NaI3 in I4/mmm; vdW-DF; formation enthalpy: -1.0 eV atom⁻¹
orthorhombic TaNb3C4 in #47; r²SCAN; unit-cell parameter a: 3.167 Å; cell parameter along the b axis: 4.478 Å; c lattice constant: 6.334 Å; density ρ: 9.386 g/cm^3; average nearest-neighbor distance: 2.228 Å; minimum distance from Nb to its nearest neighbors: 2.225 Å
orthorhombic Cd5SSe2Te2 in #44; PBE0; theoretical band gap Eg: 1.9 eV
tetragonal GaSn in #119; r²SCAN; D(E) averaged from about 0.2 eV below to about 0.2 eV above EF: 0.466 states/eV per atom; mean Fermi velocity ⟨vF⟩: 11.76 10⁵ m/s
GeO2 in Pccn; r²SCAN; theoretical band gap Eg: 3.9 eV; vs experimental value: GeO2 (rutile, P42/mnm): band gap 4.68 eV (10 K, optical absorption)
rhombohedral NaBiS2 (sodium bismuth disulfide) in #166, +2% strain applied along the [11-20] axis; PET-MAD-S 1.6 (machine-learned potential); strain energy: 2.129 meV/atom; uniaxial stress (tension positive): 1.414 GPa
FeSe (ferrous selenide), 2D sheet, uniaxial strain εxx = -1%, x ∥ shortest lattice vector; LDA (remark: doubtful); vacuum work function: 4.6 eV
rhombohedral InAlAsSb in #160; PBE+D3(BJ); volume per atom: 29 Å³/atom
rhombohedral RuFe3Si4 in #146; GGA-PBEsol; unit-cell parameter a: 6.337 Å; c lattice constant: 7.786 Å; density ρ: 7.008 g/cm^3; average nearest-neighbor distance: 2.282 Å; minimum distance from Si to its nearest neighbors: 2.271 Å; first-shell Si bond distance (max.): 2.868 Å
tetragonal Sr3Ti2SnO9 in #123, +4.5% biaxial strain in (001), no Poisson relaxation; GGA-PBE (remark: doubtful); harmonic average of the effective mass of holes over crystal directions: 1.312 m_e
α-WSnO4; r²SCAN; volume per atom: 14 Å³/atom; vs experimental value: volume 13.65 Å³/atom (diffraction)
rhombohedral Li2NbOsS6 in #148, under 6 GPa pressure; SevenNet-l3i5 (machine-learned potential); volume per atom: 16 Å³/atom
rock-salt barium sulphide in #225, +2% strain applied along the [001] axis; PET-MAD-S 1.6 (machine-learned potential); strain energy: 3.539 meV/atom; uniaxial stress (tension positive): 1.642 GPa
orthorhombic LiC in #71, (010) plane strained biaxially by +1%; HSE06@PBE; theoretical direct band gap: 4.601 eV
hexagonal RbYTe2 in #194; HSEsol; theoretical direct band gap: 2.863 eV
rhombohedral Co5Pd in #155; LDA; magnetization M: 1.4 μB per atom
B2 CdAu in #221; GGA-PBE; volume per atom: 19 Å³/atom; vs experimental value: volume 18.30 Å³/atom (diffraction)
B2CS in R3m; GGA-PBEsol; unit-cell parameter a: 2.891 Å; c lattice constant: 14.80 Å; density ρ: 3.054 g/cm^3; average nearest-neighbor distance: 1.685 Å; minimum distance from C to its nearest neighbors: 1.574 Å; first-shell C bond distance (max.): 1.698 Å
rhombohedral Ti3TaCo12 in #166; EAM (force field); bulk modulus B0: 167 GPa
cubic Y2RuAlO6 in #225, under 20 GPa pressure; MACE-MPA-0 (machine-learned potential); volume per atom: 10 Å³/atom
Hf3V3Al6C10 in P-3m1; PET-OMat-S (machine-learned potential); volume per atom: 11 Å³/atom
trigonal SnSiGe2 in #156, P3m1 site ordering, fraction of unlike pairs = 33%; GGA-PBE; formation enthalpy: 0.1 eV atom⁻¹
cubic CsAlO2 (caesium aluminate) in #227, (001) plane strained biaxially by +1%; PET-OMat-S (machine-learned potential); strain energy: 1.102 meV/atom; average in-plane normal stress (+ tensile, − compressive): 1.036 GPa
tetragonal SnGePb6 in #111, (001) plane strained biaxially by -0.75%; PET-MAD-S 1.6 (machine-learned potential); strain energy: 0.575 meV/atom; average in-plane normal stress (+ tensile, − compressive): -0.314 GPa
rhombohedral Ga2AsBr in #160, (0001) plane strained biaxially by -1%; LDA; strain energy: 1.420 meV/atom; average in-plane normal stress (+ tensile, − compressive): -0.882 GPa
monoclinic TaVSe5 in #6; PET-OMAD-S (machine-learned potential) (remark: doubtful: it relaxed to a cell whose proportions differ from the given one's by over 8%); lowest optical-branch frequency at the BZ center (negative for an imaginary mode): 25.35 cm^-1
Sn5Si3 in P-43m; GGA-PBEsol; volume per atom: 29 Å³/atom
monoclinic Pt3PdGe2Si2 in #6, under 4 GPa pressure; r²SCAN; D(E) averaged from about 0.2 eV below to about 0.2 eV above EF: 0.236 states/eV per atom
cubic CsNaMnF6 in #216; MACE-MPA-0 (machine-learned potential) (remark: without LO-TO splitting); highest phonon wavenumber at q = 0 (without LO–TO splitting): 553 cm^-1
HfS2, sheet, +1% uniaxial strain along a shortest lattice vector; GGA-PBEsol; ionization potential: 6.3 eV
hexagonal Al2SeS in #187, cell parameters taken from Ga2SeS; GW (G0W0@PBE); theoretical band gap Eg: 1.9 eV
trigonal Ta2N3 in #164, cell parameters taken from V2N3; GGA-PBE; D(E) averaged from about 0.2 eV below to about 0.2 eV above EF: 0.241 states/eV per atom